Y2RhIrGa (Imm2) by r2SCAN meta-GGA → plasma frequency 3.52 eV, rms Fermi velocity 4.35 ×10⁵ m/s, resistivity times mean free path 19.3 ×10⁻¹⁶ Ω m², lowest plasma frequency 2.37 eV, highest plasma frequency 4.88 eV, resistivity times mean free path along best axis 11.5 ×10⁻¹⁶ Ω m²
NiNp3O10 (P-1) by r²SCAN+U → formation energy -2.64 eV per atom
Y5Sn3 (P63/mcm) by r2SCAN meta-GGA → interband ε2 (3 eV) 11, interband ε2 (5 eV) 9.4
Cl₈O₂Se₄Te₃W₂ (Cc, no. 9) by r²SCAN+U+rVV10 → volume 25.7 Å³ per atom; vs measured: volume 25.97 Å³/atom (diffraction)
CaGa₆Sc₅ (C2/m, no. 12) by r2SCAN meta-GGA → nearest neighbours (Sc–Ga) 2.86 Å, nearest neighbours (Ca–Ga) 3.03 Å
Ag₂Cl₅I₂ (C2/m, no. 12) by r²SCAN+rVV10 → unscreened plasma energy of free electrons 1.68 eV, least unscreened plasma energy over polarisations 0.17 eV, lowest plasmon 1.68 eV, interband onset 0.78 eV, width of clear window above plasmon 3.16 eV, sunlight absorbed by an opaque piece 74 %
Ni₁₄SnTi (P4/mmm, no. 123) by r2SCAN meta-GGA → plasma frequency 3.07 eV, rms Fermi velocity 1.93 ×10⁵ m/s, resistivity times mean free path 13.3 ×10⁻¹⁶ Ω m², lowest plasma frequency 2.73 eV, highest plasma frequency 3.23 eV, resistivity times mean free path along best axis 12.4 ×10⁻¹⁶ Ω m²
Pb6AmF15 (R3m) by r2SCAN meta-GGA → formation energy -2.80 eV per atom
In₃MgRh₄ (I4/mmm, no. 139) by r2SCAN meta-GGA → formation energy -0.59 eV per atom
BaCuSe₄Te₂ (I-42m, no. 121) by r²SCAN+rVV10 → calculated band gap with spin-orbit coupling 0.00 eV
Ba3Pt2Sn3 (Cmcm) by r2SCAN meta-GGA → permittivity at 633 nm (ε1) 2.2, permittivity at 633 nm (ε2) 11
C₈H₇KO₂S (P2₁/c, no. 14) by r²SCAN+rVV10 → quadrupole coupling size (S) 28.6 MHz, highest NQR line (S) 16.2 MHz
Ga₅Mn₂Ti (I4/mmm, no. 139) by r2SCAN meta-GGA → magnetisation 0.59 T, spin polarisation at Fermi level -20 %
MnN₂Sr (Cmce, no. 64) by r2SCAN meta-GGA → magnetic moment 0.00 μB per atom
BiSc2OsO8 (Cmmm) by r2SCAN meta-GGA → volume 12.3 Å³ per atom
GaNiPdRh (F-43m, no. 216) by r2SCAN meta-GGA → plasma frequency 4.43 eV, rms Fermi velocity 3.06 ×10⁵ m/s, resistivity times mean free path 11.3 ×10⁻¹⁶ Ω m², spin polarisation of current 55 %
Na2WF6 (P42/mnm) by r²SCAN+U → other spins edge below the valence band top 3.73 eV, other spins edge above the conduction band bottom 0.97 eV
CaMg5As4 (P-3m1) by r2SCAN meta-GGA → distance to the next valence band 0.23 eV
FPSi (R3m, no. 160) by r2SCAN meta-GGA → r2SCAN gap without the coupling 2.84 eV
CaZrAs2 (R3m) by r2SCAN meta-GGA → absorption of a small sphere in water (400 to 700 nm) 15 μm²/μm³, absorption of a small sphere in water (700 to 1350 nm) 5.1 μm²/μm³
B₂CNNi₂Y₂ (P4mm, no. 99) by r2SCAN meta-GGA → mean interband ε2 from 800 to 2500 nm 18
CuF₄Ni (P2₁/c, no. 14) by HSE06 hybrid DFT → calculated band gap 4.45 eV
Al₂CaSi₂ (P6₃/mmc, no. 194) by r2SCAN meta-GGA → resistivity times mean free path along worst axis 67.0 ×10⁻¹⁶ Ω m²
Ba2In6Sn (P-3m1) by r2SCAN meta-GGA → formation energy -0.47 eV per atom
Cu₄GaGe (Imma, no. 74) by r2SCAN meta-GGA → colour CIELAB (L*) 82, colour CIELAB (a*) 4, colour CIELAB (b*) 2, colour CIELAB (C*) 5
Ba₂F₁₈Zn₇ (P-1, no. 2) by r2SCAN meta-GGA → electron mass (at 26° from a) 0.49 m_e, electron mass (at 14° from the normal to the ac plane) 0.50 m_e, electron mass (at 32° from c) 0.52 m_e
TaMo2B4 (Immm) by r2SCAN meta-GGA → interband ε2 (3 eV) 12, interband ε2 (5 eV) 13
Ca4Au3Ga (Pmm2) by r2SCAN meta-GGA → formation energy -0.75 eV per atom
BiCmBr₆ (C2, no. 5) by r²SCAN+rVV10 → volume 35.7 Å³ per atom
Nb₅TaTi₂ (I4/mmm, no. 139) by r2SCAN meta-GGA → resistivity times mean free path along worst axis 8.64 ×10⁻¹⁶ Ω m²
C8H12O4 (P-1) by r²SCAN+rVV10 → formation energy -0.43 eV per atom
Mo₂O₈Pa (Cm, no. 8) by HSE06 hybrid DFT → calculated least direct gap 1.73 eV